DFT results

We ran PBEsol on β-lithium antimonide and found that its bulk modulus is 34 GPa.

When SiSn (space group P-6m2) (+2.25% biaxial strain in the (0001) plane) is calculated with MS2, the energy relative to the unstrained cell is 12.88 meV/atom and the mean in-plane stress, positive in tension is 3.286 GPa.

We ran PBEsol on trigonal ScInGaN<sub>3</sub> (space group P3m1) and found that its elastic constant C13 is 101.0 GPa, its elastic constant C33 is 398.2 GPa, its elastic constant C44 is 94.89 GPa, its Poisson's ratio (Hill average) is 0.278, its longitudinal speed of sound in a polycrystal is 7.120 km/s and its transverse speed of sound in a polycrystal is 3.948 km/s.

We ran r²SCAN on tetragonal ScIrSi<sub>3</sub> (space group I4mm) and found that its lowest optical phonon at the zone centre (negative if imaginary) is 88.50 cm⁻¹, its resistivity from phonons at 300 K (in the basal plane) is 35.91 μΩ cm, its resistivity from phonons at 300 K (along c) is 36.23 μΩ cm, its electron-phonon coupling constant λ is 0.541 and its electrons' mean free path at 300 K is 5.878 nm.

When cubic antiperovskite Ca<sub>3</sub>NSb (ε_[001] = +2.4%, uniaxial) is calculated with PBE+D3, the volume is 23 Å³ per atom. When unstrained Ca3NSb (Pm-3m) is measured, the volume is 22.87 Å³/atom (diffraction).

When tetragonal B<sub>3</sub>N<sub>2</sub>P (space group I-4m2) (biaxially strained by -2% in the (100) plane) is calculated with MACE-MPA-0+D3(BJ) (machine-learned potential), the volume is 7 Å³ per atom.

When Ni3CdN (space group Pm-3m) (+2% biaxial strain in the (001) plane) is calculated with AM05, the volume is 11 Å³ per atom. Experiment gives unstrained Ni3CdN (Pm-3m) a volume of 11.40 Å³/atom (diffraction).

When CuAu-ordered InGaSb<sub>2</sub> is calculated with PET-OMAD-S (machine-learned potential) (remark: without LO-TO splitting), the highest zone-center phonon is 199 cm⁻¹.

We ran LDA on cubic Sc<sub>4</sub>S<sub>3</sub>N (space group Pm-3m) and found that its density of states within about 0.4 eV of the Fermi level is 0.369 states/eV per atom and its highest zone-centre vibration of the computed cell is 415.4 cm⁻¹.

When rhombohedral TlYSe<sub>2</sub> (space group R-3m) is calculated with PBEsol, the density is 6.744 g/cm³, the mean distance to the nearest neighbour is 2.951 Å, the lattice constant a is 4.106 Å, the lattice constant c is 22.83 Å and the mean distance from the Tl site to its 6 nearest neighbours is 3.247 Å. In experiments on it, a = 4.2, c = 23.26 Å (α-NaFeO2 type). In experiments on TlYSe2 (monoclinic), the density is 6.34 g/cm³ (X-ray).

We ran PBEsol on half-Heusler titanium nickel tin (under 5 GPa) and found that its volume is 16 Å³ per atom. Experimentally, TiNiSn (F-43m) at ambient pressure has a volume of 17.47 Å³/atom (diffraction).

When Na2Te (space group Fm-3m) is calculated with GW (G0W0 from LDA), the calculated band gap is 3.3 eV.

When hexagonal Nb<sub>2</sub>VN<sub>3</sub> (space group P-6m2) is calculated with PBEsol, the density of states within about 0.2 eV of the Fermi level is 0.146 states/eV per atom, the Drude plasma energy (mean over directions) is 1.679 eV, the Drude plasma energy (in the basal plane) is 1.858 eV, the Drude plasma energy (along c) is 1.247 eV, the resistivity times mean free path, ρλ (mean over directions) is 50.70 10⁻¹⁶ Ω m² and the resistivity times mean free path, ρλ (in the basal plane) is 41.18 10⁻¹⁶ Ω m².

We ran PBEsol on zinc oxide (biaxially strained by +1.2% in the (0001) plane) and found that its hole mass (harmonic mean over directions) is 0.405 m_e, its shear modulus (Hill average) is 40.39 GPa, its Young's modulus (Hill average) is 110.5 GPa, its elastic constant C11 is 200.2 GPa and its elastic constant C12 is 120.3 GPa. Experiment gives unstrained ZnO (P63mc) a hole mass of 0.59 m_e (overall value), a shear modulus of 44.3 GPa and a Young's modulus of 124 GPa (298 K). Experiment gives unstrained ZnO (wurtzite, P63mc) a C11 of 209.6 GPa and a C12 of 117 GPa (298 K).

When cubic Sc<sub>3</sub>TiRu<sub>4</sub> (space group Im-3m) is calculated with PET-OMAD-S (machine-learned potential), the bulk modulus is 156 GPa.

When zinc-blende GaP (space group F-43m) is calculated with GFN1-xTB (tight binding), the volume is 23 Å³ per atom. Measurements on it find a volume of 20.24 Å³/atom (diffraction).